Computed values

1T-ZrS$_2$ / r2SCANh / calculated energy band gap: 1.94 eV [lab value: band gap = 1.82 eV]
Ruddlesden-Popper Ba$_3$Zr$_2$S$_7$ (#136) / r2SCAN meta-GGA / volume per atom: 26.9 Å3/atom [lab value: volume = 26.32 Å³/atom (153 K, diffraction)]
Mg$_3$Al$_2$Si$_3$O$_{12}$ (#230) / rVV10 / formation energy from the elements: -3.01 eV/atom [lab value: formation enthalpy = -1484.9 kcal/mol, or -3.2195 eV/atom (298 K)]
RuIn$_3$ (#136) / revPBE+D3 / volume per atom: 22.2 Å3/atom
Mn3Sn (P63/mmc) / r2SCAN+D4 / isotropic shear modulus: 42.7 GPa / E$_{iso}$: 107 GPa / isotropic transverse contraction ratio: 0.255
rock-salt PbSe (Fm-3m) / PBE+D3 / formation energy from the elements: -0.56 eV/atom [lab value: formation enthalpy = -103.2 kJ/mol (clausthalite, 298 K)]
Cd$_{12}$Ge$_{17}$B$_8$O$_{58}$ (#81) / revTPSS / cell length a: 15.029 Å / cell length c: 4.747 Å [lab value: a = 14.928, c = 4.697 Å (293 K, diffraction)]
Bi2Ge3O9 (P63/m) / HSE06+D3 / volume per atom: 14.7 Å3/atom [lab value: volume = 14.86 Å³/atom (diffraction)]
Ba2InSbSe5 (Cmc21) / RPBE / volume per atom: 32.6 Å3/atom [lab value: volume = 29.56 Å³/atom (153 K, diffraction)]
cubic GaN / PBE0 / calculated energy band gap: 3.69 eV [lab value: band gap = 3.28 eV]
Be$_2$SiO$_4$ (#148) / optB88-vdW / isotropic shear modulus: 97.1 GPa / E$_{iso}$: 247 GPa / isotropic transverse contraction ratio: 0.272 / elastic stiffness constant C$_{11}$: 314 GPa / elastic stiffness constant C$_{12}$: 135 GPa / elastic stiffness constant C$_{13}$: 86.6 GPa [lab value: shear modulus = 98.9 GPa (phenacite, single crystal, 298 K, isotropic average), C11 = 341.9 GPa, C12 = 148 GPa, C13 = 136 GPa (phenacite, single crystal, 298 K)]
CaV$_2$O$_6$ (#12) / r2SCANh / volume per atom: 14.1 Å3/atom
L12 Cu$_3$Au / r2SCAN meta-GGA / formation energy from the elements: -0.04 eV/atom [lab value: formation enthalpy = -29 kJ/mol (320 K)]
magnetite (Fe3O4) (Fd-3m) / RPBE / cell length a: 8.482 Å [lab value: a = 8.39 Å (spinel, 293 K)]
spinel ZnCr$_2$Se$_4$ / rev-vdW-DF2 / net magnetization: 0.86 μB per atom [lab value: saturation moment per atom = 0.8571 μB (spinel, 2 K, magnetisation)]
Ni$_3$S$_2$ (#155) / r2SCAN meta-GGA / formation energy from the elements: -0.43 eV/atom [lab value: formation enthalpy = -216 kJ/mol (298 K)]